DFT results

Crystal & Symmetry & Case & Theory & Remark & Result & observed \\
\hline
Ta2PSbS2 & Cm & - & PBE & - & lattice constant a 8.855 Å; lattice constant b 3.300 Å; lattice constant c 8.096 Å; density 8.194 g/cm³; mean distance to the nearest neighbour 2.517 Å; β of the conventional cell 97.57 ° & - \\
GaSb2BBi4 & P3m1 & - & PET-OMat-S (machine-learned potential) & without LO-TO splitting & top optical phonon 395 cm⁻¹ & - \\
ordered Mg0.5Zn0.5O & R-3m & uniaxial strain ∥ [0001]: -1% & PBEsol & - & energy relative to the unstrained cell 0.858 meV/atom; uniaxial stress, positive in tension -2.705 GPa & - \\
boron monoarsenide & Fmm2 & - & r2SCAN+rVV10 & - & volume 19.0 Å³ per atom & BAs (F-43m): volume 13.63 Å³/atom (diffraction) \\
ordered Hf0.25Ti0.75 & P4/mmm & under +6.75% shear between [110] and [001] & PBE & - & mean distance to the nearest neighbour 2.838 Å; shortest distance from Ti to its first shell of neighbours 2.807 Å; longest distance from Ti to its first shell of neighbours 3.156 Å & - \\
TiTaCN & R3m & - & PBEsol & - & density 10.37 g/cm³; mean distance to the nearest neighbour 2.149 Å; lattice constant a 3.065 Å; lattice constant c 15.05 Å; mean distance from the Ta site to its 6 nearest neighbours 2.184 Å & - \\
Ni8CoFe2Mn & Pmmm & - & WC & - & net moment 1.29 μB per atom & - \\
TaTiC2 & P4/mmm & - & PBEsol & - & volume 10.5 Å³ per atom & - \\
ordered Mg0.375Zn0.25Cd0.375Se & Pm & - & r2SCAN & - & volume 26.3 Å³ per atom & - \\
rock-salt TiN & Fm-3m & +1% uniaxial strain along [001], other dimensions held & r2SCAN & - & density of states within about 0.2 eV of the Fermi level 0.417 states/eV per atom; mean Fermi velocity 7.162 10⁵ m/s; energy relative to the unstrained cell 1.456 meV/atom; uniaxial stress, positive in tension 5.506 GPa & - \\
SnVTe4 & P-3m1 & - & PBE+D3(BJ) & - & density of states within about 0.2 eV of the Fermi level 0.695 states/eV per atom; spin polarisation near the Fermi level 59.31 %; largest spin moment on one atom 1.614 μB & - \\
HfTiSiGe & Pmm2 & at 4 GPa & SCAN & - & computed band gap 0.00 eV & - \\
GeSSe & - & sheet & revPBE & - & ionization potential 5.79 eV & - \\
scandium orthotantalate & P-4m2 & - & MACE-MPA-0 (machine-learned potential) & - & lowest optical phonon at the zone centre (negative if imaginary) -121.5 cm⁻¹ & - \\
ordered Ge0.5Si0.5O2 & F-43m & - & HSE06 & - & computed smallest direct gap 6.240 eV & - \\
wurtzite copper monochloride & P63mc & - & HSE06 & - & computed band gap 2.37 eV & CuCl (F-43m): band gap 3.42 eV (single crystal, direct) \\
GaPt5P & P4/mmm & - & PBE & - & volume 15.4 Å³ per atom & - \\
perovskite potassium zinc trifluoride & - & +2% strain along the [001] axis, no transverse cell relaxation & PBEsol & - & computed band gap 3.52 eV & - \\
GeZrO3 & Amm2 & - & PBE & - & volume 14.5 Å³ per atom & - \\
SnSi2O6 & C2 & lattice fixed to that of GeSi2O6 & PBE & without LO-TO splitting & top optical phonon 1044 cm⁻¹ & - \\
HgMg2SeTe2 & I-4m2 & - & HSE06@PBE & - & computed band gap 1.59 eV & - \\
ordered In0.2Ga0.8N & I-4 & - & LDA & - & computed band gap 1.33 eV & In0.2Ga0.8N (alloy, P63mc): band gap 2.4 eV (film, 298 K, n-type, corrected for Fermi energy using interpolated electron mass, resonant Raman scattering) \\
sc arsenic & - & - & LDA & - & mean Fermi velocity 16.33 10⁵ m/s & - \\
Al2Co & Cmcm & - & PBE & - & computed band gap 0.00 eV & - \\